compound  space group  system  observed  functional  remark  result
Sc$_{2}$ZrGa$_{2}$  -  (101) slab, thickness: approx. 12 Å, indexing: ordered cell, substitution: Al for outermost Ga  -  PBEsol  -  electronic DOS in a window of about ±0.2 eV centered on the Fermi energy 1.078 states/eV per atom
oP10-CrB$_{4}$  -  (001) slab, film thickness 7.1 Å  -  PBEsol  -  electronic DOS in a window of about ±0.2 eV centered on the Fermi energy 0.359 states/eV per atom; DOS spin polarization near E$_{F}$ -7.97 %; maximum site-projected spin moment 0.693 μB
Ca  -  (0001) slab, around 13 Å in thickness  -  WC  -  electronic DOS in a window of about ±0.2 eV centered on the Fermi energy 1.387 states/eV per atom
NiBi$_{3}$  Pnma  (010) slab, film thickness 10.2 Å  -  HSE06  -  electronic DOS in a window of about ±0.2 eV centered on the Fermi energy 0.253 states/eV per atom
PdBiAs  P213  (001) surface, 6.3 Å film  -  SCAN+rVV10  doubtful  electronic DOS in a window of about ±0.2 eV centered on the Fermi energy 0.423 states/eV per atom
Hf$_{2}$IrSi$_{2}$  Immm  (100) slab, film thickness 3.8 Å  -  r²SCAN+SOC  -  electronic DOS in a window of about ±0.2 eV centered on the Fermi energy 0.891 states/eV per atom
Ti$_{2}$Co$_{2}$Cu  P4/mbm  -  -  r²SCAN+rVV10  -  electronic DOS in a window of about ±0.2 eV centered on the Fermi energy 0.751 states/eV per atom
TaNbC$_{2}$  R3m  (11-20) slab, film thickness 6.2 Å  -  HSE06  -  electronic DOS in a window of about ±0.2 eV centered on the Fermi energy 0.277 states/eV per atom
BaCu$_{2}$Sb$_{2}$  P4/nmm  -  -  HISS  -  electronic DOS in a window of about ±0.2 eV centered on the Fermi energy 0.277 states/eV per atom
Ir$_{2}$CoAl$_{4}$  R-3m  (0001) slab, film thickness 19.9 Å  -  r²SCAN+rVV10  -  electronic DOS in a window of about ±0.2 eV centered on the Fermi energy 0.500 states/eV per atom
Co  Fm-3m  -  magnetic anisotropy constant -0.12 MJ/m³ (fcc, bulk, cubic fourth-order constant); Co (cubic close-packed (fcc), nanocrystalline, Fm-3m): ordered moment 1.8 μB (film, 21.6 nm, for Co, 300 K, SQUID magnetometry)  LDA  -  electronic DOS in a window of about ±0.2 eV centered on the Fermi energy 1.190 states/eV per atom; average electron speed at the Fermi level 3.627 10⁵ m/s; DOS spin polarization near E$_{F}$ -61.70 %; maximum site-projected spin moment 1.569 μB; magnetocrystalline anisotropy per atom (positive favours an easy axis over an easy plane) 0.000 meV per atom; magneto-crystalline anisotropy energy (MAE) per volume (positive values favour an easy axis) 0.000 MJ/m³
Cu$_{2}$AsCl  P3m1  (11-20) slab, film thickness 6.6 Å  -  PBEsol  doubtful  electronic DOS in a window of about ±0.2 eV centered on the Fermi energy 0.244 states/eV per atom